Computed values

Crystal	Symmetry	observed	Method	Remark	Result
LiMnSe2	R3m	-	r²SCAN	-	formation energy -0.8 eV atom⁻¹
CeB<sub>12</sub> (cerium dodecaboride)	Fm-3m	-	the Hubbard-I limit (on PBEsol, with multiplets scaled to measurement)	-	f-ion valence in the Hubbard-I approximation 3; energy cost of promoting an electron from the occupied bands into the f states within Hubbard-I 5.4 eV
Pt<sub>9</sub>Rh<sub>3</sub>Ru<sub>4</sub>	Pm-3m	-	r²SCAN	-	largest atomic magnetic moment 1.27 μ_B; saturation magnetization 0.00 T; absolute DOS spin polarization at E<sub>F</sub> 0.0 %; min(E<sub>non</sub>-FM) − E<sub>FM</sub> -24 meV per magnetic atom
TiGeSiO<sub>6</sub>	Ima2	-	HSE	-	volume 15 Å3/atom
MnNd<sub>2</sub>BaS<sub>5</sub>	I4/mcm	-	r²SCAN	4f moments left out	largest atomic magnetic moment 3.99 μ_B; saturation magnetization 0.00 T; min(E<sub>non</sub>-FM) − E<sub>FM</sub> -30 meV per magnetic atom
YAl2Si2	P-3m1	-	GGA-PBE	-	calculated density 3.28 g/cm3; decomposition energy ΔE<sub>d</sub> (compound minus competing phases) 9 meV per atom; crystal binding energy relative to isolated atoms 4.42 eV atom⁻¹; D(E<sub>F</sub>) 0.33 per eV per atom
SnMo6S8	R-3	superconducting temperature 12 K (Chevrel phase, rhombohedral, approximate value)	anisotropic Eliashberg theory in PBEsol	-	critical temperature within the anisotropic Migdal–Eliashberg formalism 9.6 K
AlMnKAs<sub>2</sub>	I-4m2	-	r²SCAN	-	calculated density 3.77 g/cm3; crystal binding energy relative to isolated atoms 3.36 eV atom⁻¹